| formula | symmetry | system | lab value | method | remark | result |
|---|---|---|---|---|---|---|
| YCo3B2 | P6/mmm | - | a = 5.042 Å (298 K) | GGA-PBE | - | density ρ 7.315 g cm⁻³; average nearest-neighbor distance 2.219 angstrom; a 5.006 angstrom; c lattice constant 3.005 angstrom; mean Y-site bond distance (CN = 20) 2.919 angstrom |
| Ba2ZrTiO6 | P4/mmm, tetragonal | - | - | GGA-PBE | - | effective mass of electrons 0.63 m0 |
| LuNbO4 | P2_1, monoclinic | - | - | MACE-MPA-0 (machine-learned potential) | without LO-TO splitting | highest optical phonon frequency at Γ 733 cm-1 |
| zinc-blende AlAs | F-43m | -1.5% biaxial strain in the (001) plane | unstrained AlAs (cubic, F-43m): density = 3.76 g/cm³ (300 K) | GGA-PBE | - | density ρ 3.653 g cm⁻³; average nearest-neighbor distance 2.469 angstrom; minimum distance from As to its nearest neighbors 2.469 angstrom; distance from arsenic to the furthest atom in its first coordination sphere 2.469 angstrom; strain along the (001) plane normal 1.396 % |
| Cu2CN2 | I4/mmm, tetragonal | - | - | AM05 | - | calculated E_gap 0.42 eV |
| Cd2SSe | Pmc2_1, orthorhombic | - | - | SevenNet-0 (machine-learned potential) | - | volume per atom 28.0 Å³/atom |
| SnGe | I-4m2 | - | - | GGA-PBE | - | density of states within about 0.2 eV of the Fermi energy 0.427 states/eV per atom |
| cubic BSb | - | - | - | GW (G₀W₀@PBE) | - | calculated E_gap 1.17 eV |
| MgMnSnO4 | Imma | - | - | PBE+U | - | magnetic moment 0.00 μ_B/atom |
| ZrMoO6 | Pmm2 | - | - | RPBE | doubtful: it includes the strain energy of another functional's geometry | heat of formation -1.92 eV/atom |
| PtCu2 | P-3m1, trigonal | - | - | LAK | - | density of states within about 0.2 eV of the Fermi energy 0.327 states/eV per atom; mean carrier speed at the Fermi energy 8.853 10⁵ m/s |
| Na2F3 | R-3c | - | - | GGA-PBEsol | - | a 5.957 angstrom; density ρ 2.421 g cm⁻³; average nearest-neighbor distance 2.254 angstrom |
| Ti2N2ClBr | Pmm2, orthorhombic | -1.5% equibiaxial strain in (001) | - | PBE+D3(BJ) | - | distance from nitrogen to the furthest atom in its first coordination sphere 1.997 angstrom; strain along the (001) plane normal 1.217 % |
| zinc-blende InAs | F-43m, cubic | +0.75% equibiaxial strain in (110) | unstrained InAs (F-43m): volume = 27.79 Å³/atom (diffraction) | GFN1-xTB (tight binding) | - | volume per atom 28.3 Å³/atom |
| RbSbP2 | Fd-3m, cubic | - | - | SevenNet-l3i5 (machine-learned potential) | - | heat of formation 0.52 eV/atom |
| In2Ga2Se3Te | Fmm2, orthorhombic | - | - | r2SCAN+D3(BJ) | doubtful: it includes the strain energy of another functional's geometry | heat of formation -0.51 eV/atom |
| PtNiSi2 | Pmn2_1, orthorhombic | - | - | r²SCAN | - | volume per atom 13.6 Å³/atom |
| WMoS2Te2 | P3m1, trigonal | +3% equibiaxial strain in (0001) | - | PET-OMat-S+D3(BJ) (machine-learned potential) | - | E_strain 24.84 meV per atom; average in-plane normal stress (+ tensile, − compressive) 6.196 GPa |
| NaBiO2 | C2/m, monoclinic | - | - | GGA-PBEsol | doubtful: it includes the strain energy of another functional's geometry | total energy with respect to the P4mm structure -52.25 meV per atom |
| half-Heusler ScNiSb | - | - | band gap = 0.38 eV (Arrhenius fit of resistivity) | HSE03 | - | calculated E_gap 0.29 eV |
| Ba2SnTiO6 | P4/mmm, tetragonal | initially P4/mmm | - | HSE06 | - | calculated minimum direct band gap 3.373 eV |
| MgZnO2 | R3m | +0.5% biaxial strain in the (0001) plane | - | GGA-PBE | without LO-TO splitting | highest optical phonon frequency at Γ 524 cm-1 |
| TiMo | Cmmm, orthorhombic | applied [100]–[010] shear of +1.2% | - | GGA-PBEsol | without LO-TO splitting | highest optical phonon frequency at Γ 238 cm-1 |
| Si6GeC5 | P31m | +3% uniaxial strain along [11-20] | - | GGA-PBE | - | harmonic mean of the directional hole effective masses 0.522 m0; E_strain 11.34 meV per atom; tension-positive uniaxial stress 10.27 GPa |
| DyMnGe | Pnma, orthorhombic | - | - | GGA-PBE | - | heat of formation -0.53 eV/atom |
| Bi3SbSe6 | - | sheet | - | GGA-PBE | - | conduction band minimum below the vacuum level 4.74 eV |
| AuNiPdSn | P3m1, trigonal | -2% equibiaxial strain in (11-20) | - | GGA-PBEsol | - | average in-plane normal stress (+ tensile, − compressive) -2.145 GPa |
| K2TaNbO6 | Pm, monoclinic | -3% equibiaxial strain in (001) | - | PET-MAD-S 1.6+D3(BJ) (machine-learned potential) | - | volume per atom 12.6 Å³/atom |
| HfRe2 | P6_3/mmc, hexagonal | +1.5% biaxial (0001) strain at constant perpendicular cell length | - | GGA-PBEsol | - | average nearest-neighbor distance 2.742 angstrom; minimum distance from Re to its nearest neighbors 2.565 angstrom; distance from rhenium to the furthest atom in its first coordination sphere 2.737 angstrom |
| CuAl3 | C2/m | +2.4% uniaxial strain along [100] | - | EAM (force field) | - | E_strain 4.460 meV per atom; tension-positive uniaxial stress 4.119 GPa |
| Sr3HfMoO7 | I4mm, tetragonal | - | - | GGA-PBE | - | density ρ 6.258 g cm⁻³; average nearest-neighbor distance 2.173 angstrom; a 4.052 angstrom; c lattice constant 20.99 angstrom; mean Hf-site bond distance (CN = 6) 2.050 angstrom |
| Ge2SiC | P-6m2, hexagonal | P = 1.5 GPa | - | rev-vdW-DF2 | - | calculated E_gap 0.00 eV |